| Formula | Symmetry | Case | Functional | Remark | Result | measured |
|---|---|---|---|---|---|---|
| Si$_{3}$Ge$_{5}$ | Pmm2 | ε$_{biax}$ = +0.75% in the (100) plane | PET-OMat-S (machine-learned potential) | - | lowest optical phonon frequency at Γ (imaginary shown as negative) 82.81 cm^-1 | - |
| GaAlAsSb | Pmm2 | -2% biaxial strain in the (001) plane | GGA-PBE | without LO-TO splitting | ω$_{max}$(Γ) 345 cm^-1 | - |
| Ni | Im-3m | - | revPBE | doubtful: the cell is unstable against strain in DFT | c$_{11}$ 131.7 GPa; c$_{12}$ 200.1 GPa; c$_{44}$ 146.3 GPa | - |
| Sr$_{2}$ZrRuO$_{6}$ | I4/m | +1.5% uniaxial deformation along [100], cell otherwise fixed | GGA-PBE | - | total magnetic moment per atom 0.20 μB/atom | - |
| Ge$_{2}$Si$_{3}$O$_{10}$ | C2 | - | MACE-MPA-0 (machine-learned potential) | - | average volume per atom 23.1 A^3/atom | - |
| HfZrSe$_{4}$ | Pc | - | GGA-PBEsol | - | ρ 7.205 g/cc; mean nearest-neighbor separation 2.647 angstrom; unit-cell parameter a 6.264 angstrom; b 6.658 angstrom; unit-cell edge length c 6.538 angstrom; conventional unit-cell parameter β 98.12 degrees | - |
| ZrSeTe | - | freestanding sheet | GGA-PBE | doubtful | electron affinity χ 5.26 eV | - |
| LiC | P$\bar{6}$m2 | - | GGA-PBE | doubtful: it includes the strain energy of another functional's geometry | energy relative to the Immm phase 1602 meV atom⁻¹ | - |
| TiTaCo$_{6}$ | P4/mmm | - | DFT-LDA | - | unit-cell parameter a 3.529 angstrom; unit-cell edge length c 7.038 angstrom; ρ 11.04 g/cc; mean nearest-neighbor separation 2.474 angstrom; shortest Ta–neighbor distance in the first coordination shell 2.495 angstrom; first-shell Ta bond distance (max.) 2.516 angstrom | - |
| ZnSn$_{2}$GeO$_{4}$ | Cm | - | r²SCAN | - | computed band-gap energy 1.29 eV | - |
| ZnWO$_{3}$ | R$\bar{3}$c | [11$\bar{2}$0] axis strained uniaxially by +1% | GGA-PBEsol | - | unit-cell parameter a 5.422 angstrom; unit-cell edge length c 12.31 angstrom; ρ 9.389 g/cc; mean nearest-neighbor separation 2.005 angstrom; shortest Zn–neighbor distance in the first coordination shell 2.006 angstrom; first-shell Zn bond distance (max.) 2.013 angstrom | - |
| VNbS$_{4}$ | - | freestanding sheet, uniaxial Δa/a$_{0}$ = -2%, with a the shortest lattice vector | GGA-PBE | - | vacuum work function 5.95 eV | - |
| Hf$_{4}$Al$_{3}$C$_{6}$ | P6$_{3}$/mmc | - | GGA-PBEsol | - | enthalpy of formation -0.70 eV per atom | - |
| Pb₂HfNbO₆ | P4/mmm, no. 123 | - | SevenNet-0 (machine-learned potential) | - | average volume per atom 14.2 A^3/atom | - |
| ZnTe | F$\bar{4}$3m | - | PBE+D3(BJ) | - | average volume per atom 28.2 A^3/atom | volume = 28.22 Å³/atom (diffraction) |
| TiTaNb$_{2}$Co$_{8}$ | R3m | - | MACE-MPA-0 (machine-learned potential) | - | average volume per atom 12.7 A^3/atom | - |
| Cs3Gd2Br9 | R-3c | - | PBE+U | - | enthalpy of formation -2.25 eV per atom | - |
| wurtzite GaN | P6$_{3}$mc | [11$\bar{2}$0] axis strained uniaxially by -0.5% | GFN1-xTB (tight binding) | - | total energy per atom referenced to zero strain 0.148 meV atom⁻¹; uniaxial stress (+ tensile, − compressive) -0.732 GPa | - |
| YGaScN$_{3}$ | Cm | - | GGA-PBEsol | - | electron band mass 0.46 m₀ | - |
| TiAgPt$_{2}$ | P4/mmm | in the unit cell of TiAgAl$_{2}$ | GGA-PBEsol | - | free-carrier plasma energy in the c direction 4.293 eV; direction-averaged resistivity scaling figure of merit (ρ$_{0λ}$) 11.28 10⁻¹⁶ Ω m²; resistivity–mean free path product in the basal plane 14.43 10⁻¹⁶ Ω m²; (ρλ)_c 7.848 10⁻¹⁶ Ω m² | - |
| BaPbZr$_{2}$O$_{6}$ | Amm2 | - | MACE-MPA-0 (machine-learned potential) | - | average volume per atom 15.3 A^3/atom | - |
| WMoS$_{2}$Se$_{2}$ | P$\bar{6}$m2 | - | DFT-LDA | doubtful: it includes the strain energy of another functional's geometry | enthalpy of formation -0.86 eV per atom | - |
| InGaS2 | - | sheet | GGA-PBEsol | doubtful | electron affinity χ 4.50 eV | - |
| PbH2 | P41212 | - | r²SCAN | - | electron band mass 0.42 m₀ | - |